Simulation summary

Task: estimate the r2SCAN result for 3C-barium ruthenium trioxide.
Answer: spin polarization around the Fermi energy -54.24 %

Task: estimate the PBE+D3(BJ) result for Zr2CS2 in I4/mmm.
Answer: atomic volume 19.7 Å3/atom

Q: What does GFN1-xTB (tight binding) give for SnGeSi in Cm (+2.4% biaxial strain in the (100) plane)?
A: The strain energy is 8.126 meV atom⁻¹ and the mean in-plane normal stress in the tension-positive convention is 2.080 GPa.

In the lab, CaCO3 (Ama2) shows a volume of 12.22 Å³/atom (diffraction).
Task: estimate the PBEsol result for vaterite calcium carbonate (Ama2 model).
Answer: atomic volume 12.2 Å3/atom

Experimentally, unstrained Ge (Fd-3m) has a volume of 22.63 Å³/atom (298 K, diffraction).
Task: estimate the PBE+rVV10L result for hexagonal-diamond germanium in P6_3/mmc (-3% biaxial strain in the (0001) plane).
Answer: atomic volume 22.7 Å3/atom

Task: estimate the LDA result for CuAu-ordered Ga0.5Al0.5N.
Answer: atomic volume 10.7 Å3/atom

Q: What does PBEsol give for ZrMnGa2 in Cmmm?
A: The DOS within ~0.2 eV of EF is 0.609 states/eV per atom, the spin polarization around the Fermi energy is 1.99 % and the maximum site-projected spin moment is 2.729 μ_B.

Q: What does PBEsol give for Ga3NAs2 in P3m1?
A: The stiffness matrix element C44 is 39.60 GPa.

Q: What does HSE06@PBE give for InZnSiN3 in Cc (-1.2% biaxial strain in the (001) plane)?
A: The computed smallest valence-to-conduction band gap at the same k-point is 3.254 eV.

Q: What does PBE0@PBE give for Sn2Ge3SiN8 in Pm (+2% biaxial strain in the (001) plane)?
A: The computed band gap Eg is 3.03 eV.

Task: estimate the PBE+U result for CuHgMnF6 in P-31c.
Answer: magnetic moment 0.44 μB per atom

Task: estimate the LDA result for Co3NiSi8 in I4/mmm (+1.5% uniaxial strain along [110]).
Answer: DOS within ~0.4 eV of EF 0.282 states/eV per atom

Q: What does SevenNet-l3i5 (machine-learned potential) give for Sc2YAl3O9 in Cmmm (remark: without LO-TO splitting)?
A: The highest phonon wavenumber at q = 0 (without LO–TO splitting) is 839 cm⁻¹.

Q: What does PET-OMat-S (machine-learned potential) give for a two-dimensional structure of Bi2Se2Te?
A: The average in-plane Young's modulus Y2D is 44.33 N/m.

Q: What does PBEsol give for Li2BiNbO6 in R3 (+1.5% uniaxial strain along [0001])?
A: The mean transverse strain ε_trans is -0.429 %.

Task: estimate the PBE result for TiSiO4 (titanium orthosilicate) in P2_1/c.
Answer: computed band gap Eg 1.55 eV

Task: estimate the PBEsol result for La2AlNiO6 in P4/mmm (on the lattice of La2TiNiO6) (remark: doubtful).
Answer: DOS within ~0.2 eV of EF 0.106 states/eV per atom, spin polarization around the Fermi energy 0.63 % and maximum site-projected spin moment 0.175 μ_B

Task: estimate the revPBE result for Ir3NiSi4 in Pm.
Answer: computed band gap Eg 0.00 eV

Q: What does PET-OMat-S (machine-learned potential) give for Ta3Ag in Pm-3m?
A: The lowest Γ-point phonon frequency excluding acoustic modes (imaginary reported as negative) is 113.6 cm⁻¹.

Q: What does r2SCAN give for Co3Cu3Al2 in Fmmm?
A: The magnetic moment is 0.44 μB per atom.

Task: estimate the PBE+U result for Ca2EuNi6Zn9 in P6/mmm.
Answer: formation energy per atom -0.30 eV atom⁻¹

Q: What does PBE give for chalcopyrite LiInSe2 in I-42d (remark: without LO-TO splitting)?
A: The highest phonon wavenumber at q = 0 (without LO–TO splitting) is 328 cm⁻¹.

In experiments on Na2TiO3 (phase not stated), the density is 3.19 g/cm³.
Q: What does PBEsol give for Na2TiO3 in Immm?
A: The a is 2.990 Å, the unit-cell parameter b is 4.193 Å, the c lattice constant is 10.12 Å, the density is 3.712 g/cc and the mean nearest-neighbour (NN) spacing is 2.058 Å.

Q: What does PBEsol give for Ge2Si3C3Sn2 in R3m (-2% biaxial strain in the (0001) plane)?
A: The relative change in the (0001) interplanar spacing is 0.996 %.

Q: What does PBE give for Hf2Ti2VN5 in I4/mmm (+2% biaxial strain in the (001) plane, other dimensions held)?
A: The DOS within ~0.2 eV of EF is 0.519 states/eV per atom.

Q: What does PBEsol give for FeNiB in Fmmm?
A: The atomic volume is 8.6 Å3/atom.

Q: What does SevenNet-l3i5 (machine-learned potential) give for NaBiO2 in P6_3/mmc?
A: The formation energy per atom is -1.15 eV atom⁻¹.

Task: estimate the PBE+U result for MnNiTi2O6 in R3.
Answer: maximum site-projected spin moment 4.580 μ_B

Task: estimate the LDA result for Tl5Bi3 in I4/mcm.
Answer: atomic volume 29.1 Å3/atom

Q: What does PET-OMat-S (machine-learned potential) give for MoCu in P4/nmm?
A: The lowest Γ-point phonon frequency excluding acoustic modes (imaginary reported as negative) is -79.48 cm⁻¹.

Q: What does PET-OMAD-S (machine-learned potential) give for SnCd3Se2Te2 in C2/m?
A: The atomic volume is 25.6 Å3/atom.

In experiments on unstrained SrC2N2S2 (C2/c), the volume is 19.12 Å³/atom (diffraction).
Q: What does PET-OMat-S (machine-learned potential) give for SrC2N2S2 in C2/c (-2.4% uniaxial strain along [010])?
A: The atomic volume is 19.9 Å3/atom.